DFT results

SnSi2Ge3 (Imm2, No. 44) was studied in RPBE (remark: doubtful: it includes the strain energy of another functional's geometry), where its formation enthalpy equals 0.06 eV atom⁻¹. Within PBE+U, InCrO3 (Pna21) (spins alternating (010) planes) is found to have a magnetization M of 0.00 μB per atom. Within DFT (PBEsol), PtAuSi2 (P21/m, No. 11) is found to have a theoretical band-gap energy of 0.00 eV. Within r2SCAN meta-GGA, CdZn4S5 (R3m, No. 160) (remark: doubtful: it includes the strain energy of another functional's geometry) is found to have a formation enthalpy of -0.92 eV atom⁻¹. Within vdW-DF2, HfZrO4 (P-4m2, No. 115) (+2% axial strain in the [110] direction) is found to have a cell volume per atom of 12.3 Å³/atom. TiTaCo6 (P4/mmm, No. 123) (biaxially strained by +4.5% in the (100) plane) was studied in DFT (PBE), where its lattice constant c equals 7.577 Å, its ρ equals 9.798 g cm⁻³, its mean nearest-neighbour distance equals 2.545 Å, its minimum first-shell coordination distance d_min of Ti equals 2.541 Å, its longest center-to-vertex distance in the Ti coordination polyhedron equals 2.665 Å and its strain perpendicular to the (100) plane equals -5.471 %. Within rev-vdW-DF2, Ge2Bi2Te5 (R3m, No. 160) (-0.5% axial strain in the [1-100] direction) is found to have a mean transverse normal strain of 0.122 %. ZrGeO4 (Cmmm) was studied in DFT (PBE), where its bulk elastic modulus equals 198 GPa. As measured, ZrGeO4 (I41/a) has a bulk modulus of 238 GPa (high-pressure angle-dispersive powder X-ray diffraction).